* monoclinic Au6In2Sn (space group C2/m): GGA-PBEsol density of states within about 0.2 eV of the Fermi level 0.314 states/eV per atom
* hexagonal Pd3Ir (space group P6_3/mmc), lattice fixed to that of Pd3Co: WC density of states within about 0.2 eV of the Fermi level 1.744 states/eV per atom
* orthorhombic BaCa2Sn4 (space group Immm): r²SCAN density of states within about 0.2 eV of the Fermi level 0.405 states/eV per atom, shear modulus (Hill average) 20.10 GPa, Young's modulus (Hill average) 51.06 GPa, Poisson's ratio (Hill average) 0.270, longitudinal speed of sound in a polycrystal 3.572 km/s, transverse speed of sound in a polycrystal 2.005 km/s
* rhombohedral FePd (space group R-3m): r²SCAN density of states within about 0.2 eV of the Fermi level 0.890 states/eV per atom, mean Fermi velocity 3.866 10⁵ m/s, spin polarisation near the Fermi level -70.17 %, largest spin moment on one atom 3.163 μB; vs experiment: FePd (P4/mmm): ordered moment 3.01 μB (for Fe, extrapolated from room temperature to 0 K, by neutron diffraction)
* hexagonal Y3Au2Mg3 (space group P-62m): SG4 density of states within about 0.2 eV of the Fermi level 0.848 states/eV per atom
* La2Mn3ZnGe4 (space group P-4m2): WC density of states within about 0.2 eV of the Fermi level 0.632 states/eV per atom, spin polarisation near the Fermi level -39.87 %, largest spin moment on one atom 3.429 μB
* rhombohedral IrPtGe2Si2 (space group R-3m), (0001) biaxial strain, ε = +1.2%: GGA-PBEsol density of states within about 0.2 eV of the Fermi level 0.222 states/eV per atom, mean in-plane stress, positive in tension 1.885 GPa
* tetragonal AuHg4 (space group I4/mmm), lattice fixed to that of AuAg4: vdW-DF-C09 density of states within about 0.2 eV of the Fermi level 0.320 states/eV per atom
* orthorhombic CoPt3Ni3 (space group Imm2): HSE density of states within about 0.2 eV of the Fermi level 0.369 states/eV per atom, spin polarisation near the Fermi level -40.40 %, largest spin moment on one atom 2.286 μB
* orthorhombic LiGa3 (space group Cmmm): r²SCAN density of states within about 0.2 eV of the Fermi level 0.324 states/eV per atom, mean Fermi velocity 11.94 10⁵ m/s
* IrSi2 (space group C2/m): TM density of states within about 0.2 eV of the Fermi level 0.301 states/eV per atom
* rhombohedral SrMg2Au2Pb2 (space group R-3m): r²SCAN density of states within about 0.2 eV of the Fermi level 0.287 states/eV per atom
* tetragonal UPd5Al2 (space group I4/mmm), (110) biaxial strain, ε = +1.5%: r²SCAN density of states within about 0.2 eV of the Fermi level 0.678 states/eV per atom, spin polarisation near the Fermi level 69.22 %, largest spin moment on one atom 2.349 μB
* tetragonal FePt2Ni (space group P4/mmm): GGA-PBEsol density of states within about 0.2 eV of the Fermi level 0.924 states/eV per atom, mean Fermi velocity 3.092 10⁵ m/s, spin polarisation near the Fermi level -55.09 %, largest spin moment on one atom 3.110 μB
* tetragonal Fe7Co (space group I4/mmm): LDA density of states within about 0.2 eV of the Fermi level 0.990 states/eV per atom, spin polarisation near the Fermi level 26.27 %, largest spin moment on one atom 2.235 μB, magnetocrystalline anisotropy (positive for an easy axis) -0.007 meV/atom, magnetocrystalline anisotropy per volume (positive for an easy axis) -0.100 MJ/m³, orbital moment of the most magnetic element 0.035 μB
* V8Zn (space group I4/mmm): vdW-DF-cx density of states within about 0.2 eV of the Fermi level 1.200 states/eV per atom